Simulation summary

In the lab, CoSi (P213) shows a bulk modulus of 207 GPa.
Q: What does PBEsol give for CoSi (No. 12)?
A: The bulk modulus K is 232 GPa.

Q: What does vdW-DF3-opt1 give for CsNaTe (No. 187)?
A: The bulk modulus K is 16 GPa.

Task: estimate the MACE-MPA-0 (machine-learned potential) result for Rb3Tl2InO6 (C2/m).
Answer: bulk modulus K 71 GPa

Q: What does SOGGA give for CaTa2O6 (P4/mmm)?
A: The bulk modulus K is 214 GPa.

Task: estimate the PET-MAD-S 1.6 (machine-learned potential) result for CaSn₂S₃ (No. 164).
Answer: bulk modulus K 59 GPa

Q: What does PET-OMAD-S (machine-learned potential) give for Ba2Ru4Ge2AsP (Amm2)?
A: The bulk modulus K is 73 GPa.

Task: estimate the PBEsol result for TaMoCuPt (No. 47).
Answer: bulk modulus K 246 GPa

Task: estimate the PET-OMAD-S (machine-learned potential) result for CuHg₂AlSe₂S₂ (No. 42).
Answer: bulk modulus K 64 GPa

In the lab, CrB (Cmcm) shows a bulk modulus of 269 GPa (powder, X-ray diffraction under hydrostatic compression).
Q: What does PET-OMAD-S (machine-learned potential) give for CrB (No. 63)?
A: The bulk modulus K is 276 GPa.

Task: estimate the PBEsol result for Ca₂AuMg (No. 123).
Answer: bulk modulus K 39 GPa

Q: What does MACE-MPA-0+D3(BJ) (machine-learned potential) give for Ba₂Ca₂Zn₂BiAs₃ (No. 8)?
A: The bulk modulus K is 44 GPa.

Task: estimate the PET-OMAD-S (machine-learned potential) result for Cs₄Rb₂PAs (No. 187).
Answer: bulk modulus K 11 GPa

Q: What does PBEsol give for Cs₂KRbS₂ (No. 115)?
A: The bulk modulus K is 17 GPa.

Q: What does PBEsol give for SnGe2Te6 (C2/c)?
A: The bulk modulus K is 17 GPa.

Task: estimate the PET-OMat-S (machine-learned potential) result for Ir₂CuSn (No. 225).
Answer: bulk modulus K 204 GPa

Task: estimate the MACE-MPA-0 (machine-learned potential) result for PdSi₂ (No. 58).
Answer: bulk modulus K 145 GPa

Q: What does HSE06 give for Sc2In2S (R-3m)?
A: The bulk modulus K is 69 GPa.

Task: estimate the HSE06 result for Hf₂Sn (No. 139).
Answer: bulk modulus K 120 GPa

Q: What does r²SCAN give for TiSi2O6 (C2)?
A: The bulk modulus K is 22 GPa.

Task: estimate the SevenNet-l3i5 (machine-learned potential) result for SmAg₂In (No. 139).
Answer: bulk modulus K 73 GPa

Task: estimate the PET-OMAD-S (machine-learned potential) result for Mg₂Si₂AsP₃ (No. 5).
Answer: bulk modulus K 69 GPa

Q: What does PET-OMAD-S (machine-learned potential) give for RhCuAl₄ (No. 156)?
A: The bulk modulus K is 101 GPa.

Q: What does PBEsol give for Ni4HgSb (C2/m)?
A: The bulk modulus K is 168 GPa.

Q: What does PBEsol give for In₈As₇Sb (No. 115)?
A: The bulk modulus K is 54 GPa.